Crystal; Space group; Case; Theory; Remark; Theoretical Eg [eV]; measured
Hf5SiN8; R-3m; at 10 gigapascals; LDA; -; 0.79; -
TlReS4; I4_1/amd; at 1 gigapascals; HSE06@PBE; -; 1.36; -
ordered Ga0.25In0.75As; R3m; -; LDA; -; 0.00; Ga0.25In0.75As (alloy, F-43m): band gap 0.57 eV (13 K, photoluminescence)
FeSi-type OsSi; P213; -; WC; -; 0.49; band gap 0.34 eV (cubic FeSi type, 300 K)
YLiOSe; P3m1; on the lattice of YLiOTe; r²SCAN; -; 1.33; -
Ta3VC4; C2/m; -; PW91; -; 0.00; -
ordered Si0.5Sn0.5; P3m1; -; HSE06@PBE; -; 0.61; -
HfSnS2Se2; -; two-dimensional crystal, uniaxially strained in-plane by +3%, normal to a shortest lattice vector; PBE; -; 0.00; -
RuTiCN; P3m1; -; PBEsol; -; 0.00; -
CuPt-ordered Ga0.5Al0.5As; -; at 1 gigapascals; PBE0@PBE; -; 2.33; -
Cs2PbO3; Cmc2_1; at 1 gigapascals; HSE06@PBE; -; 3.02; -
ordered ReS1.5Se0.5; -; two-dimensional crystal; rSCAN; -; 0.00; -
Pb3Sn2ZnSe6; P4mm; -; LAK; -; 0.39; -
RuSi2; Fm-3m; with the lattice vectors of CoSi2; PW91; -; 0.00; -
HfSiO4; Cmmm; under biaxial strain of -2.4% in the (100) plane; HSE06@PBE; -; 3.59; unstrained HfSiO4 (amorphous): band gap 6.0 eV
MoPtTe4; P-3m1; -; PBEsol; -; 0.00; -
ZrSi5C6; P3m1; -; LDA; -; 0.88; -
SrCaFeNbO6; F-43m; -; AM05; not the ground state; 0.00; -
HfVN2; P4/mmm; -; LAK; -; 0.00; -
Co3NiSi8; Cmmm; +2% uniaxial strain parallel to [010]; PW91; -; 0.00; -
RuCoNiSi6; P3m1; +3% biaxial strain in the (0001) plane; AM05; -; 0.00; -
Cd2BiPTe6; P31m; -; RPBE; -; 0.00; -
ordered Ge1.5Sn1.5N4; P-6; -; HSE06@PBE; -; 1.71; -
Cr2CN; P-6m2; -; revPBE; -; 0.00; -